Calculated properties

Crystal; Symmetry; Case; Method; Remark; Result; experimental value
Sc4GaGe3O4; P-4m2; spin-orbit: if heavy; r2SCAN meta-GGA; -; "ρel-ph (T = 300 K, lowest-resistivity direction) 11.76 uOhm cm; ρ_max/ρ_min over crystal directions 434.15; r2SCAN Ziman electron-phonon resistivity at 77 K, SOC-corrected where applicable 2.88 uOhm cm; d ln ρe-ph/dT at T = 300 K (r2SCAN, SOC-corrected where applicable) 0.363 % per K; electron transport relaxation time τtr at 300 K (Drude model, r2SCAN, incl. any SOC correction) 7.1 fs; Drude plasma frequency from r2SCAN, SOC-corrected where applicable 6.25 eV"; -
Te₅Se; #13; -; r2SCAN meta-GGA; -; ΔHf 0.03 eV atom⁻¹; -
FeCoP₂; #14; -; r2SCAN meta-GGA; -; ΔHf -0.49 eV atom⁻¹; -
BaScSb; P4/nmm; (001) surface; r2SCAN+rVV10; -; E_surf 0.34 J m-2; -
Cu7AuAl16; Fm-3m; -; r2SCAN meta-GGA; -; calculated band gap 0.00 eV; -
LiNiBeSi; #216; -; r2SCAN meta-GGA; -; electrical resistivity of a square nanowire 8 nm wide at 300 K (r2SCAN) 16.6 uOhm cm; -
InGaN2; Pna21; -; r2SCAN meta-GGA; -; "mass density 6.63 g/cc; decomposition energy (negative if stable) 16 meV/atom; cohesive energy of the solid 4.06 eV atom⁻¹"; -
Be₅CN₂; #186; -; HSE06 hybrid DFT; -; calculated band gap 2.74 eV; -
CsKIn₂Sb₈; #5; -; AMSET without the carriers' screening of phonons (r2SCAN's bands fitted to HSE06's, with spin-orbit coupling); -; "AMSET-calculated electron mobility μe at 600 K 37 cm2/V·s; AMSET thermopower at n = 10¹⁹ cm⁻³ and T = 600 K -455 μV/K; second-best-axis μn at 600 K computed with AMSET 33 cm2/V·s; electron POP scattering rate at 600 K (undoped crystal) 78.0 per ps; fraction of electron scattering due to polar phonons in the pure crystal at 600 K 84 %; electrical conductivity at an electron concentration of 10¹⁹ cm⁻³ and 600 K (AMSET) 48 S/cm"; -
CO2; Pa-3; -; HSE06 hybrid DFT; -; calculated minimum direct band gap 8.53 eV; -
Li₂SiS₃; #44; -; HSE06 hybrid DFT; -; "calculated minimum direct band gap 2.60 eV; mass density 1.99 g/cc; decomposition energy (negative if stable) 33 meV/atom"; Li2SiS3 (equilibrium orthorhombic, Cmc21): density = 1.97 g/cm³ (calculated from lattice parameters)
CaZnBr₄; #62; -; r2SCAN+rVV10; -; "mass density 3.82 g/cc; decomposition energy (negative if stable) 34 meV/atom; cohesive energy of the solid 3.24 eV atom⁻¹"; -
Zn(NO₂)F₃; #176; -; HSE06+D3; -; mean atomic volume 13.1 Å³/atom; -
(100)-oriented PaCoGe surface; #216; non-spin-polarized; r2SCAN meta-GGA; may be polar; E_surf 1.56 J m-2; -
AuBSe₂; #122; -; HSE06 hybrid DFT; -; calculated band gap 1.63 eV; -
(103)-oriented MgZnSb₄ surface; #76; -; r2SCAN meta-GGA; may be polar; E_surf 0.46 J m-2; -
MoBO3; R-3c; -; GGA-PBEsol; -; calculated band gap 0.67 eV; -
ZnBiAs; P41212; -; r2SCAN meta-GGA; -; mean atomic volume 29.1 Å³/atom; -
HfTaSi2AsSe; P4mm; spin-orbit: if heavy; Ziman's formula (on r2SCAN's electron-phonon coupling, with PBEsol's spin-orbit correction); -; d ln ρe-ph/dT at T = 300 K (r2SCAN, SOC-corrected where applicable) 0.388 % per K; -
silver niobium oxide; #26; -; MS2; -; mean atomic volume 12.2 Å³/atom; AgNbO3 (Pbcm): volume = 12.15 Å³/atom (292 K, diffraction)
Zn5BeSe4Br4; P-42m; -; r2SCAN meta-GGA; -; electron band mass 0.28 mₑ; -
KMoO₂; #166; temperature: 300, mass of: K, mass: 23.0; Boltzmann equation in r2SCAN+U, with K's mass set to 23; without scattering by spins; "κ_lat,b(300 K) from r²SCAN+U BTE calculations with the mass of one atomic species changed 20.14 W m-1 K-1; phonon thermal conductivity in the c direction at 300 K from the BTE with r2SCAN+U force constants and an artificial mass for one element 6.84 W m-1 K-1"; -
WTeSe; #186; -; HSE06+D3; -; ΔHf -0.36 eV atom⁻¹; -
D022-TiGa3; I4/mmm; (110) surface; r2SCAN meta-GGA; -; E_surf 1.45 J m-2; -
TlPbTiTaS₆; #11; -; r2SCAN meta-GGA; -; "mass density 6.05 g/cc; decomposition energy (negative if stable) 11 meV/atom; cohesive energy of the solid 4.58 eV atom⁻¹"; -
LuNi₂CuZn₂; #65; -; GGA-PBEsol; -; "ρel-ph (T = 300 K, lowest-resistivity direction) 6.68 uOhm cm; ρ_max/ρ_min over crystal directions 1.81; ρph(77 K) from Ziman's resistivity formula 1.59 uOhm cm; temperature coefficient of the phonon-limited resistivity at 300 K 0.357 % per K; Drude relaxation time at 300 K 16.9 fs; DFT-PBEsol intraband plasma frequency 5.57 eV"; -
(001)-oriented LiPd₃H₄ surface; #139; -; r2SCAN meta-GGA; -; E_surf 0.91 J m-2; -
Sr₇Al₆HfO₁₈; #148; carriers: electrons; HSE06 with spin-orbit coupling where it matters; -; electron band mass 0.42 mₑ; -
CaBi₆S₄; #164; gap: HSE06, wavelength: 365, period: 100, width: 30, height: 150; Meep, on r2SCAN; -; "wire-grid extinction ratio (ER) at λ = 365 nm 48.3 dB; transmission of the wire grid at 365 nm 60 %"; -
ZrWRe₂N₆; #40; temperature: 300; Boltzmann equation in PET-MAD, on a structure that the potential relaxed and DFT didn't; -; "coherence fraction κC/κL at 300 K (MLIP, BTE) 0.46 %; 4ph share of the total scattering rate of heat-carrying phonons at 300 K (phonon BTE with an ML potential) 3.4 %; Λ50 at 300 K (phonon BTE, MLIP) 97.5 nm; MLIP lattice thermal conductivity in the a direction at 300 K from the phonon BTE 17.28 W m-1 K-1; MLIP-based phonon thermal conductivity in the b direction at 300 K from Boltzmann transport theory 43.33 W m-1 K-1; c-axis lattice thermal conductivity at 300 K from the Boltzmann transport equation with a machine-learned potential 46.00 W m-1 K-1"; -
(-111)-oriented CsMoOBr₃F₂ surface; #2; -; r2SCAN+rVV10; -; E_surf 0.11 J m-2; -
CaNb2O6; Pbcn; -; r2SCAN meta-GGA; -; bulk elastic modulus 108 GPa; -